{"formula": "zirconium dioxide", "sg": "P42/nmc", "case": "under biaxial strain of +1.2% in the (001) plane", "xc": "rigid-ion Morse (force field)", "remark": "doubtful; without LO-TO splitting", "ω_max(Γ) [cm⁻¹]": 720, "observed": "unstrained ZrO2 (tetragonal, P42/nmc): highest zone-centre phonon = 648 cm⁻¹ (powder, Raman spectroscopy)"}
{"formula": "hexagonal-diamond germanium", "sg": "P63/mmc", "xc": "AM05", "remark": "without LO-TO splitting", "ω_max(Γ) [cm⁻¹]": 301, "observed": "highest zone-centre phonon = 299 cm⁻¹ (4-layer polytype, powder, Raman)"}
{"formula": "AgMg2Sn2", "sg": "I41/amd", "xc": "SevenNet-0 (machine-learned potential)", "remark": "doubtful: it relaxed to a cell whose proportions differ from the given one's by over 8%; without LO-TO splitting", "ω_max(Γ) [cm⁻¹]": 205}
{"formula": "AgCl2Cu", "sg": "P4/mmm", "xc": "SevenNet-l3i5 (machine-learned potential)", "remark": "without LO-TO splitting", "ω_max(Γ) [cm⁻¹]": 204}
{"formula": "MoO9Se2", "sg": "Cmmm", "xc": "PET-OMAD-S (machine-learned potential)", "remark": "without LO-TO splitting", "ω_max(Γ) [cm⁻¹]": 837}
{"formula": "HfIn2MgO6", "sg": "P-3m1", "case": "+1.5% [11-20] uniaxial strain", "xc": "PBEsol", "remark": "without LO-TO splitting", "ω_max(Γ) [cm⁻¹]": 664}
{"formula": "Pb2TiSnO6", "sg": "Pmm2", "xc": "LDA", "remark": "without LO-TO splitting", "ω_max(Γ) [cm⁻¹]": 719}
{"formula": "GeC", "case": "sheet, +1.6% uniaxial strain along a shortest lattice vector", "xc": "PBEsol", "remark": "without LO-TO splitting", "ω_max(Γ) [cm⁻¹]": 851}
{"formula": "CaP2Pd2", "sg": "I4/mmm", "case": "under biaxial strain of +3% in the (001) plane", "xc": "PET-OMat-S (machine-learned potential)", "remark": "without LO-TO splitting", "ω_max(Γ) [cm⁻¹]": 416}
{"formula": "Au3CsSe2", "sg": "P-3m1", "case": "under biaxial strain of -2.25% in the (10-10) plane", "xc": "PBEsol", "remark": "without LO-TO splitting", "ω_max(Γ) [cm⁻¹]": 246}
{"formula": "BaPbZr2O6", "sg": "P4/mmm", "xc": "PBEsol", "remark": "without LO-TO splitting", "ω_max(Γ) [cm⁻¹]": 738}
{"formula": "Mn3Fe5", "sg": "Cmm2", "xc": "MEAM (force field)", "remark": "without LO-TO splitting", "ω_max(Γ) [cm⁻¹]": 269}
{"formula": "BTO", "sg": "Amm2", "case": "under biaxial strain of +2.4% in the (100) plane", "xc": "revPBE", "remark": "without LO-TO splitting", "ω_max(Γ) [cm⁻¹]": 605, "observed": "unstrained BaTiO3 (Amm2): highest zone-centre phonon = 532 cm⁻¹ (Raman scattering)"}
{"formula": "tetragonal WSi2", "sg": "I4/mmm", "xc": "PBE", "remark": "without LO-TO splitting", "ω_max(Γ) [cm⁻¹]": 435, "observed": "WSi2 (I4/mmm): highest zone-centre phonon = 450 cm⁻¹ (film, Raman scattering)"}
{"formula": "ordered Ga0.5Al0.5Sb", "sg": "P3m1", "case": "(11-20) biaxial strain, ε_∥ = +2%, ε_⊥ = 0", "xc": "PBEsol", "remark": "without LO-TO splitting", "ω_max(Γ) [cm⁻¹]": 298}
{"formula": "diphosphorus triselenide", "sg": "P21/c", "xc": "SevenNet-0+D3(BJ) (machine-learned potential)", "remark": "without LO-TO splitting", "ω_max(Γ) [cm⁻¹]": 344}
{"formula": "InGaO3", "sg": "R3c", "case": "+1.6% uniaxial strain along [11-20], other dimensions held", "xc": "SevenNet-l3i5 (machine-learned potential)", "remark": "without LO-TO splitting", "ω_max(Γ) [cm⁻¹]": 590}
{"formula": "Ge7Si3", "sg": "R3m", "xc": "Tersoff (force field)", "remark": "without LO-TO splitting", "ω_max(Γ) [cm⁻¹]": 499}
{"formula": "hcp Pt", "sg": "P63/mmc", "xc": "PET-MAD-S 1.6 (machine-learned potential)", "remark": "without LO-TO splitting", "ω_max(Γ) [cm⁻¹]": 164}
{"formula": "fluorite-type Ga2Pt", "case": "(001) biaxial strain, ε_∥ = +1.6%, ε_⊥ = 0", "xc": "r2SCAN", "remark": "without LO-TO splitting", "ω_max(Γ) [cm⁻¹]": 159}
{"formula": "triiron silicide", "sg": "Pm-3m", "case": "lattice fixed to that of Fe3Ge", "xc": "PBE", "remark": "without LO-TO splitting", "ω_max(Γ) [cm⁻¹]": 298}
{"formula": "TaSb", "sg": "P63/mmc", "xc": "PET-OMat-S (machine-learned potential)", "remark": "without LO-TO splitting", "ω_max(Γ) [cm⁻¹]": 169}
{"formula": "CoAl3", "sg": "P4/mmm", "case": "+2.4% uniaxial strain along [100]", "xc": "PET-OMat-S (machine-learned potential)", "remark": "without LO-TO splitting", "ω_max(Γ) [cm⁻¹]": 290}
{"formula": "Al2BaHfO6", "sg": "R32", "case": "lattice fixed to that of BaAl2TiO6", "xc": "r2SCAN", "remark": "without LO-TO splitting", "ω_max(Γ) [cm⁻¹]": 778}
{"formula": "AlGaIn2O6", "sg": "P-6m2", "xc": "PBEsol", "remark": "without LO-TO splitting", "ω_max(Γ) [cm⁻¹]": 718}
{"formula": "CaMg2Sb2", "sg": "P-3m1", "xc": "PBEsol", "remark": "without LO-TO splitting", "ω_max(Γ) [cm⁻¹]": 244}
{"formula": "AsIn2N", "sg": "P-4m2", "xc": "MACE-MPA-0 (machine-learned potential)", "remark": "without LO-TO splitting", "ω_max(Γ) [cm⁻¹]": 384}
{"formula": "Cu2InO4Sc", "sg": "C2/m", "xc": "SevenNet-l3i5 (machine-learned potential)", "remark": "without LO-TO splitting", "ω_max(Γ) [cm⁻¹]": 652}
{"formula": "AlAs2In2Sb", "sg": "P3m1", "xc": "revPBE", "remark": "without LO-TO splitting", "ω_max(Γ) [cm⁻¹]": 331}
{"formula": "nickel disilicide", "sg": "Fm-3m", "xc": "PET-MAD-S 1.6 (machine-learned potential)", "remark": "without LO-TO splitting", "ω_max(Γ) [cm⁻¹]": 329}
{"formula": "ZnPtO3", "sg": "Cmcm", "xc": "SevenNet-l3i5 (machine-learned potential)", "remark": "without LO-TO splitting", "ω_max(Γ) [cm⁻¹]": 656}
{"formula": "TiPdNi2Si8", "sg": "Cmmm", "xc": "PET-OMat-S (machine-learned potential)", "remark": "without LO-TO splitting", "ω_max(Γ) [cm⁻¹]": 377}